Computed values

formula & space group & system & method & result & experiment \\
\hline
beta-Sn & #141 & (001)-plane biaxial strain: +1.5% & PBEsol & lowest optical phonon at the zone centre (negative if imaginary) 40.19 cm⁻¹; resistivity from phonons at 300 K (in the basal plane) 9.204 μΩ cm; resistivity from phonons at 300 K (along c) 13.42 μΩ cm; electron-phonon coupling constant λ 0.790; electrons' mean free path at 300 K 8.598 nm & unstrained Sn (I41/amd): electron–phonon coupling constant = 0.72 (inversion of superconducting tunnelling spectra); unstrained Sn (tetragonal, I41/amd): resistivity = 9.9 μΩ cm (single crystal, in the basal plane, 293 K), resistivity = 13.3 μΩ cm (along c, 298 K) \\
B1 BaSe & - & - & r2SCAN & volume 36.7 Å³/atom & volume = 35.94 Å³/atom (diffraction) \\